At the HSE level, a chromium atom occupying a magnesium lattice site in MgMoN<sub>2</sub> (P6<sub>3</sub>/mmc) (1 in every 8 substituted) (remark: doubtful: the run may have ended in a false, metastable or unconverged electronic or spin state) shows a calculated widest gap near the Fermi level of 0.617 eV and a calculated gap between filled and empty levels of 0.617 eV.

At the HSE level, a tin atom occupying a titanium lattice site in lithium niobate-type MgTiO<sub>3</sub> (1 in every 8 substituted) shows a calculated widest gap near the Fermi level of 5.208 eV and a calculated gap between filled and empty levels of 5.208 eV. Experiment gives undoped MgTiO3 (geikielite, R-3) a band gap of 3.7 eV.

According to HSE, an arsenic atom occupying a tellurium lattice site in LuAgTe<sub>2</sub> (P-3m1) (1 in every 18 substituted) has a calculated widest gap near the Fermi level of 1.310 eV and a calculated gap between filled and empty levels of 0.000 eV.

According to r2SCAN0, a neutral arsenic antisite on the indium site (site 1 of 4) in In<sub>2</sub>Al<sub>2</sub>AsSb<sub>3</sub> (Cm) (48-atom host supercell) has a calculated widest gap near the Fermi level of 0.781 eV and a calculated gap between filled and empty levels of 0.781 eV.

According to HSE, a germanium atom occupying a bismuth lattice site (site 2 of 2) in Y<sub>3</sub>BiO<sub>6</sub> (R-3) (1 in every 4 substituted) has a calculated widest gap near the Fermi level of 1.629 eV, a calculated gap between filled and empty levels of 1.204 eV, a net spin moment of the cell of 1 μB and a largest spin moment on one atom of 0.285 μB.

At the HSE level, a neutral Rb vacancy (10-fold site) in Rb2As3 (Fmmm) (30-atom cell) shows a calculated widest gap near the Fermi level of 0.829 eV and a calculated gap between filled and empty levels of 0.000 eV.

At the HSE level, Cd<sub>3</sub>SbBr<sub>3</sub> (Pm) shows a calculated widest gap near the Fermi level of 1.261 eV and a calculated gap between filled and empty levels of 1.261 eV.

According to HSE, O substituting for F in alpha-cristobalite BeF2 (P41212) (1 in 16) has a calculated widest gap near the Fermi level of 4.634 eV, a calculated gap between filled and empty levels of 3.997 eV, a net spin moment of the cell of 1 μB and a largest spin moment on one atom of 0.741 μB.

At the HSE level, Mg2Zn3S5 (Imm2) shows a calculated widest gap near the Fermi level of 3.704 eV and a calculated gap between filled and empty levels of 3.704 eV.

At the HLE16 level, a neutral O vacancy (next to 3 In and 1 Zn) in CdZnIn4O8 (C2/m) (28-atom cell) shows a calculated widest gap near the Fermi level of 0.898 eV and a calculated gap between filled and empty levels of 0.898 eV.

At the DD-RSH-CAM level, a neutral O vacancy (site 2 of 5) in PbGe4O9 (C2) (28-atom cell) shows a calculated widest gap near the Fermi level of 4.505 eV and a calculated gap between filled and empty levels of 4.505 eV.

At the GGA-PBEsol level, Ga substituting for Ge in CaGeO3 perovskite (Pnma) (1 in 8) shows a calculated widest gap near the Fermi level of 2.531 eV and a calculated gap between filled and empty levels of 0.000 eV.

According to r²SCAN, CdZn<sub>3</sub>Se<sub>3</sub>Te (R3m) has a calculated widest gap near the Fermi level of 1.313 eV and a calculated gap between filled and empty levels of 1.313 eV.

At the PBEsol+D3(BJ) level, a neutral aluminum antisite on the indium site in In<sub>2</sub>Al<sub>2</sub>P<sub>3</sub>As (Fmm2) (32-atom host supercell) shows a calculated widest gap near the Fermi level of 1.309 eV and a calculated gap between filled and empty levels of 1.309 eV.

According to HSE, an atomically thin sheet of Bi<sub>2</sub>Sb<sub>2</sub>S<sub>3</sub>Te<sub>3</sub> has a calculated widest gap near the Fermi level of 1.119 eV and a calculated gap between filled and empty levels of 1.119 eV.

According to rVV10, Te substituting for S (site 2 of 3) in In2S3 (P1) (1 in 21) has a calculated widest gap near the Fermi level of 0.777 eV and a calculated gap between filled and empty levels of 0.777 eV. Experiment gives undoped In2S3 (I41/amd) a band gap of 2.12 eV (powder, optical characterisation).

At the HSE level, a neutral chlorine monovacancy in Cs<sub>2</sub>MnCl<sub>6</sub> (Fm-3m) (36-atom host supercell) shows a calculated widest gap near the Fermi level of 1.687 eV, a calculated gap between filled and empty levels of 1.687 eV, a net spin moment of the cell of 13 μB and a largest spin moment on one atom of 3.788 μB.

According to HSE, Zn<sub>4</sub>B<sub>6</sub>O<sub>13</sub> (I-43m) has a calculated widest gap near the Fermi level of 5.444 eV and a calculated gap between filled and empty levels of 5.444 eV. In the lab, it shows a band gap of 5.82 eV (powder, absorption spectroscopy).

At the PBEsol0 level, a beryllium atom occupying a tin lattice site in rhombohedral CdSnO<sub>3</sub> (1 in every 8 substituted) (remark: doubtful) shows a calculated widest gap near the Fermi level of 1.717 eV. Experimentally, undoped CdSnO3 (ilmenite, R-3) has a band gap of 3.07 eV.

According to HSE, a neutral oxygen interstitial in Pb<sub>6</sub>S<sub>2</sub>SeTe<sub>3</sub> (C2) (36-atom host supercell) has a calculated widest gap near the Fermi level of 1.062 eV.

According to HSE, a cesium atom occupying a potassium lattice site in rhombohedral KNbO<sub>3</sub> (R3m) (1 in every 9 substituted) has a calculated widest gap near the Fermi level of 3.624 eV and a calculated gap between filled and empty levels of 3.624 eV.

According to HSE, a phosphorus atom occupying an oxygen lattice site in a sheet of GeO (1 in every 16 substituted) has a calculated widest gap near the Fermi level of 2.555 eV and a calculated gap between filled and empty levels of 0.000 eV.

At the HSE level, a chlorine atom occupying an oxygen lattice site (4-fold site) in CaBi<sub>2</sub>SnO<sub>6</sub> (R3) (1 in every 18 substituted) shows a calculated widest gap near the Fermi level of 2.675 eV and a calculated gap between filled and empty levels of 0.000 eV.

According to B3LYP, ScAl2N3 (Cm) has a calculated widest gap near the Fermi level of 5.207 eV and a calculated gap between filled and empty levels of 5.207 eV.